| crystal | space group | system | functional | remark | result | experiment |
|---|---|---|---|---|---|---|
| C8H21NO4S | P-1 | - | SevenNet-l3i5+D3(BJ) (machine-learned potential) | doubtful: the cell isn't fully relaxed | V/N 8 Å³ per atom | volume = 8.43 Å³/atom (295 K, diffraction) |
| Ru2Pt3Ag3 | Pmm2 | - | SevenNet-l3i5 (machine-learned potential) | - | V/N 16 Å³ per atom | - |
| 1T-zirconium diselenide | - | pressurized to 0.5 GPa | rVV10 | - | B0 39 GPa | - |
| VNO2F6 | Cmmm | - | LDA | doubtful: it relaxed to a cell whose proportions differ from the given one's by over 8% | V/N 10 Å³ per atom | - |
| orthorhombic zinc silicon nitride | - | shear strain of +3% between the [001] and [100] directions | mBJ | - | harmonic average of the effective mass of holes over crystal directions 1.404 m_0 | - |
| HfMnC | P-62m | - | OFR2 | doubtful: it includes the strain energy of another functional's geometry | formation energy -0.5 eV per atom | - |
| Ag5Al7 | Amm2 | - | MACE-MPA-0 (machine-learned potential) | - | B0 80 GPa | - |
| GaTaO4 (gallium tantalate) | Immm | - | HSE06 | - | formation energy -2.5 eV per atom | - |
| Ba5AuZn4 | P4/mmm | -1.5% strain applied along the [100] axis | HSE06 | - | DOS within ~0.2 eV of EF 0.791 states/eV per atom; strain-induced change in total energy 0.825 meV/atom; uniaxial normal stress (compression negative) -0.560 GPa | - |
| Nb2VNi | Ama2 | - | r2SCAN | - | V/N 15 Å³ per atom | - |
| UAgCu4 | F-43m | - | HLE17 | not the ground state | DOS within ~0.2 eV of EF 0.596 states/eV per atom; degree of spin polarisation around EF 3.98 %; largest single-site spin moment (m_max) 2.956 μB | - |
| Ta7Co | Pm-3 | - | PBEsol | - | B0 215 GPa | - |
| InAu2Al2P5 | C2221 | in the unit cell of InGa2Al2P5 | HSE06 | - | computed electronic band gap 0.0 eV | - |
| CrRhNi2 | F222 | under biaxial strain of -1.2% in the (001) plane | MACE-MPA-0 (machine-learned potential) | - | V/N 12 Å³ per atom | - |
| Ca2Pd2InSn3 | Cm | - | PBEsol | - | formation energy -0.7 eV per atom | - |
| SrCrF6 | R-3m | - | r2SCAN | - | formation energy -3.3 eV per atom | - |
| Fe8Al3 | R-3m | no spin | WC | - | DOS within ~0.4 eV of EF 2.037 states/eV per atom | - |
| In7N2PAs4 | Imm2 | pressurized to 4.5 GPa | PBEsol+D3(BJ) | - | computed electronic band gap 0.0 eV | - |
| CeCoSi | P4/nmm | - | LDA | - | computed electronic band gap 0.0 eV | band gap = 0 eV (a metal, no gap) |
| Zr12In2SnBi | Fm-3 | - | PET-MAD-S 1.6 (machine-learned potential) | - | Hill shear modulus 47.13 GPa; Young's modulus (Voigt–Reuss–Hill average) 121.0 GPa; elastic constant C11 169.8 GPa; elastic constant C12 55.44 GPa; elastic constant C44 41.41 GPa; isotropic Poisson ratio (VRH) 0.284 | - |
| Sc5Ru4In | P4/mmm | - | r2SCAN | - | formation energy -0.6 eV per atom | - |
| In2ZrSe3 | P21/m | -1.2% biaxial strain in the (010) plane | r2SCAN+rVV10 | - | longest In–X distance (X = first-shell neighbor) 3.474 Å; εzz (z normal to the (010) plane) 0.386 % | - |
| Li2SrGeSe4 | I-42m | pressurized to 1 GPa | PBEsol | - | V/N 23 Å³ per atom | - |
| C10H6Cl2N2S2 | P-1 | pressurized to 2 GPa | r2SCAN+D3(BJ) | without LO-TO splitting | highest optical phonon frequency at Γ 3245 cm^-1 | - |